At the DFT (PBEsol) level, NaBTiO$_{4}$ (No. 82) (remark: doubtful) shows a conduction-band effective mass of 4.71 m_0.
At the DFT (LDA) level, PdCu$_{4}$Sn intermetallic (No. 216) shows an average DOS within approximately ±0.2 eV of the Fermi level of 0.477 states/eV per atom.
At the r2SCAN+rVV10 level, Ti$_{3}$Mn intermetallic (No. 71) (at p = 4.5 GPa) shows an average DOS within approximately ±0.2 eV of the Fermi level of 0.722 states/eV per atom and an average Fermi velocity of 3.128 10⁵ m/s.
At the B1WC level, hexagonal-diamond Ge shows a calculated band gap of 0.52 eV.
At the PET-OMAD-S (machine-learned potential) level, the osmium boride Os$_{2}$B$_{3}$ (No. 194) shows a bulk modulus B of 330 GPa. As measured, it has a bulk modulus of 396 GPa (equation of state).
At the hybrid DFT (HSE06) level, Hf$_{6}$Nb$_{2}$MoIn$_{3}$ intermetallic (No. 65) shows a calculated band gap of 0.00 eV.
At the hybrid DFT (HSE06) level, NiAuBi$_{2}$ intermetallic (No. 164) (remark: doubtful: differences from other cells or methods may come from unequal k-meshes, smearings or other settings; without LO-TO splitting) shows a highest phonon wavenumber at q = 0 (without LO–TO splitting) of 173 cm-1.
At the DFT (PBEsol) level, LaCu$_{4}$In intermetallic (No. 216) shows a lowest optical-branch frequency at the BZ center (negative for an imaginary mode) of 104.2 cm-1.
According to LAK, the scandium barium tin oxide Sc$_{2}$BaSnO$_{6}$ (No. 146) has a conduction-band effective mass of 0.55 m_0.
According to EAM (force field), Zr$_{4}$FeNi intermetallic (No. 97) (remark: doubtful: it relaxed to a cell whose proportions differ from the given one's by over 8%) has a largest normal-mode wavenumber at the simulation cell's Brillouin-zone center of 264.6 cm-1.
At the DFT (PBEsol) level, Fe$_{7}$Ga intermetallic (No. 225) (remark: doubtful: the cell isn't fully relaxed) shows a bulk modulus B of 81 GPa.
At the TPSS level, HfZrMoPt intermetallic (No. 99) shows a volume of 18.1 Å^3/atom.
At the DFT (PBEsol) level, the vanadium thallium fluoride VTl$_{2}$F$_{4}$ (No. 139) shows a bulk modulus B of 47 GPa.
According to DFT (PBEsol), Co2PdAl3 (P4/mmm) has a volume of 12.2 Å^3/atom.
According to DFT (LDA), CaMg6Y (P4/mmm) has a volume of 24.6 Å^3/atom.
At the BEEF-vdW level, K2SeSO8 (P1) shows a volume of 17.5 Å^3/atom.